- Ti$_{3}$PdNi$_{2}$ in #123, (110)-oriented surface, 7.9 Å film: EAM (force field) E$_{surf}$ 1.6 J/m^2
- Au4In in I4/m, (100) surface, 9.9 Å film: r²SCAN WF 4.7 eV
- SrCaRh$_{2}$Ge$_{2}$ in #99: PBEsol heat of formation -0.7 eV atom⁻¹
- Au$_{3}$Ag in #187: EAM (force field) volume 17 A^3/atom
- TiVAl2 in P4/mmm, neutral Al vacancy, 36-atom cell: rMS-RPBEl mean density of states in a window of roughly ±0.4 eV centred on E$_{F}$ 0.770 states/eV per atom
- BiTe in #164: r2SCAN+D3(BJ) cell parameter a 4.429 Å, c 24.50 Å [experiment: a = 6.47 Å (298 K)]
- BaZrIr in #129: PBEsol volume 27 A^3/atom
- Zn$_{2}$Al$_{7}$ in #162: LDA mean density of states in a window of roughly ±0.2 eV centred on E$_{F}$ 0.346 states/eV per atom
- KRuTeO$_{6}$ in #149, (11$\bar{2}$0)-oriented surface, 7.8 Å film: HSE06 (remark: not the ground state) average nearest-neighbor distance 1.943 Å, vertical distance between the film's topmost and bottommost nuclei 7.768 Å, shortest interatomic distance d$_{min}$ 1.664 Å
- Ba$_{2}$HgSb$_{2}$ in #36, (100)-oriented surface, 9.7 Å film: vdW-DF-cx (remark: doubtful: it includes the strain energy of another functional's geometry) E$_{surf}$ 0.8 J/m^2
- Mg$_{2}$Cd$_{2}$HgS$_{5}$ in #8: PBEsol+D3(BJ) conduction-band effective mass 0.17 m_0
- FePd$_{2}$Ni$_{5}$ in #139, (100)-oriented surface, 7.3 Å film: MACE-MPA-0 (machine-learned potential) E$_{surf}$ 2.1 J/m^2
- Ti$_{2}$PdN in #166, (11$\bar{2}$0)-oriented surface, 7.3 Å film: r²SCAN WF 3.5 eV
- Mg$_{2}$Sc$_{2}$Cu in #139: PET-OMAD-S (machine-learned potential) G$_{VRH}$ 33.36 GPa, E$_{Hill}$ 83.08 GPa, second-order elastic constant C$_{11}$ 94.35 GPa, second-order elastic constant C$_{12}$ 33.17 GPa, second-order elastic constant C$_{13}$ 40.21 GPa, second-order elastic constant C$_{33}$ 74.91 GPa
- YFePd$_{6}$ in #123, La atom occupying an Y lattice site (LaY), 1 in 4: r²SCAN cell parameter a 4.019 Å, c 7.917 Å, mean dopant-site bond length (CN = 12) 2.932 Å, relative change in mean atomic volume 1.120 %
- Ru$_{4}$RhAl$_{5}$, slab cut parallel to the (110) plane, about 9 Å thick ({310} on the underlying cubic axes), with Ga for the outermost Al: PBEsol mean density of states in a window of roughly ±0.2 eV centred on E$_{F}$ 0.867 states/eV per atom
- perovskite SrFeO$_{3}$: HISS calculated band gap 0.0 eV [experiment: SrFeO3 (Pm-3m): band gap = 0.0 eV (film, ellipsometry)]
- USb2O6 in C2/m, sheet, 1 layer: HISS conduction band minimum below the vacuum level 2.8 eV
- AuO in #88, N atom occupying an O lattice site (NO), 1 in 16: r²SCAN cell parameter a 6.820 Å, c 9.856 Å, mean dopant-site bond length (CN = 3) 1.975 Å, relative change in mean atomic volume 0.341 %
- Ir$_{2}$Si in #225, (110)-oriented surface, 11.9 Å film: PBEsol WF 5.2 eV
- Ag$_{6}$Cu in #166: HSE06 (remark: doubtful: it includes the strain energy of another functional's geometry) heat of formation 0.0 eV atom⁻¹
- CrRu$_{3}$ in #59, (001)-oriented surface, 9.2 Å film: HSE06 WF 4.6 eV
- BaAuCu in #187, neutral Au antisite on the Cu site (AuCu), 24-atom cell: r²SCAN average outward relaxation of the first-neighbor shell around the defect 0.179 Å, largest displacement magnitude among host-lattice atoms 0.179 Å
- Hf$_{3}$Cu in #123, (110)-oriented surface, 6.6 Å film: MS-PBEl calculated band gap 0.0 eV